Calculated properties

DFT-r2SCAN gives Sc3Hf2ZrRu3Ir3 in Imm2 a volume of 17 Å³/atom.

PET-OMAD-S+D3(BJ) (machine-learned potential) gives C17H22B10 in P-1, No. 2 (at 1 gigapascals) a volume of 8 Å³/atom. In experiments on C17H22B10 (P-1) at ambient pressure, the volume is 9.63 Å³/atom (293 K, diffraction).

PET-OMat-S (machine-learned potential) gives MnNiPt6V in Fmm2, No. 42 a volume of 15 Å³/atom.

PET-OMat-S (machine-learned potential) predicts that Ni2Rh4TaW in P1, No. 1 has a volume of 14 Å³/atom.

DFT (LDA) predicts that B1 CdO has a volume of 12 Å³/atom. Experimentally, it has a volume of 12.94 Å³/atom (diffraction).

EAM (force field) gives Cu5Ni in Cmmm, No. 65 (at 5 gigapascals) a volume of 11 Å³/atom.

DFT-HSE06 gives Cs2S4U in I4/mmm, No. 139 a volume of 34 Å³/atom.

EAM (force field) gives Pd5Al in Cmmm a volume of 15 Å³/atom.

WC gives CuNb in Pm-3m, No. 221 a volume of 15 Å³/atom.

DFT-PBEsol predicts that Al10Cu2Ir3Pt in Amm2, No. 38 has a volume of 14 Å³/atom.

PET-OMat-S (machine-learned potential) predicts that K2LiMoO3F3 in R3 has a volume of 16 Å³/atom.

r2SCAN+rVV10 predicts that CrRh6Ru2 in C2/m, No. 12 ((001) biaxial strain, ε = +1.2%) has a volume of 14 Å³/atom.

SevenNet-0 (machine-learned potential) gives Cs2F5NbORb in I4mm, No. 107 ((100) biaxial strain, ε = -1%) a volume of 21 Å³/atom.

r2SCAN+D3(BJ) predicts that F4Si in I-43m, No. 217 (at 2 gigapascals) (remark: doubtful) has a volume of 13 Å³/atom.

DFT-PBEsol gives As2Au3Lu in C2/m, No. 12 (at 10 gigapascals) a volume of 18 Å³/atom.

DFT-PBEsol gives FeS4Ti2 in Fd-3m, No. 227 (at 4 gigapascals) a volume of 17 Å³/atom.

rev-vdW-DF2 gives SbGaO3 in P4mm a volume of 13 Å³/atom.

DFT-PBEsol predicts that AlAs3Ga3P in P3m1, No. 156 has a volume of 22 Å³/atom.

rigid-ion Morse (force field) gives Ruddlesden-Popper Ca3O7Ti2 ((001) biaxial strain, ε = +1.5%) a volume of 12 Å³/atom.

r2SCAN+rVV10 gives TiTe2 in P63mc a volume of 28 Å³/atom. When TiTe2 (P-3m1) is measured, the volume is 26.76 Å³/atom (diffraction).

DFT-r2SCAN gives Bi2InS4 in Pbam, No. 55 a volume of 25 Å³/atom.

DFT-PBEsol predicts that AuBi in P21/m has a volume of 24 Å³/atom.

OFR2 predicts that Heusler MnRu2Sb has a volume of 15 Å³/atom.

DFT-PBEsol gives Ge5Hf6Si in C2, No. 5 a volume of 18 Å³/atom.

MACE-MPA-0 (machine-learned potential) predicts that Co2Ga2Ir2NiZn in P4mm, No. 99 has a volume of 13 Å³/atom.

DFT-r2SCAN predicts that AgAuS4 in P2/c, No. 13 ((001) biaxial strain, ε = +1%) has a volume of 21 Å³/atom.

DFT-r2SCAN predicts that Mn2O7P2 in P2_1/c, No. 14 has a volume of 11 Å³/atom. Experimentally, Mn2O7P2 (C2/m) has a volume of 11.45 Å³/atom (diffraction).

SevenNet-l3i5 (machine-learned potential) gives Cu2P2U in P-3m1, No. 164 ((10-10) biaxial strain, ε = +1.5%) a volume of 17 Å³/atom.

DFT-r2SCAN gives MnFe5CoGe in P2/m (P2/m order with 29% unlike pairs) (remark: doubtful) a volume of 12 Å³/atom.

rVV10 predicts that CO2 in Pa-3 (remark: doubtful: two programs disagree under rVV10) has a volume of 14 Å³/atom. Measurements on it find a volume of 14.82 Å³/atom (150 K, diffraction).

DFT-PBEsol predicts that KRhSe2 in R-3m, No. 166 (under uniaxial strain of +2% in the [0001] direction) has a volume of 23 Å³/atom.

DFT-PBEsol predicts that B2CaLaNi6Pt2 in P6/mmm, No. 191 has a volume of 13 Å³/atom.